Computed values

[PBE] ScNbO4 (space group P-4m2, #115) (remark: without LO-TO splitting): highest zone-center phonon = 636 cm⁻¹
[PET-OMAD-S (machine-learned potential)] δ-MoN (space group P6_3mc, #186), ε_[0001] = +1%, uniaxial: volume = 10 Å³ per atom; vs experiment: unstrained MoN (P63mc): volume 10.01 Å³/atom (diffraction)
[PBE] Li6NCl3 (space group I4/m, #87) (remark: doubtful): hole mass (harmonic mean over directions) = 3.259 m_e
[PBEsol] GaAl3P3As (space group R3m, #160), ε_[0001] = +3%, uniaxial: hole mass (harmonic mean over directions) = 0.295 m_e, energy relative to the unstrained cell = 8.235 meV/atom, uniaxial stress, positive in tension = 4.246 GPa
[PBE] Ta2O5 (space group I4/mmm, #139): energy relative to the Cmmm structure = 116.1 meV/atom
[LDA] H2CdO2 (space group Cm, #8), ε_[100] = -1%, uniaxial: calculated band gap = 1.5 eV; vs experiment: H2CdO2 (P-3m1): band gap 4.45 eV (nanostructure, 40 nm, optical absorption)
[PBEsol] Sr3Fe2O5Br2 (space group I4/mmm): volume = 16 Å³ per atom; vs experiment: volume 16.56 Å³/atom (diffraction)
[PBE+D3] Al2NP (space group R3m, #160): volume = 15 Å³ per atom
[PBE+D3(BJ)] CdCl2-type NiCl2, at p = 1.5 GPa: lowest optical phonon at the zone centre (negative if imaginary) = 175.2 cm⁻¹
[PET-MAD-S 1.6 (machine-learned potential)] Ti2CSn MAX phase (space group P6_3/mmc, #194): volume = 15 Å³ per atom
[r2SCAN] AgTlSe2 (space group I-4m2, #119): lattice constant a = 3.636 Å, lattice constant c = 15.28 Å, density = 7.729 g/cm³, mean distance to the nearest neighbour = 2.746 Å
[RPBE] InAlP2 (space group P-6m2): mean Fermi velocity = 3.473 10⁵ m/s, shear modulus (Hill average) = 20.61 GPa, Young's modulus (Hill average) = 55.46 GPa, Poisson's ratio (Hill average) = 0.345, longitudinal speed of sound in a polycrystal = 4.940 km/s, transverse speed of sound in a polycrystal = 2.402 km/s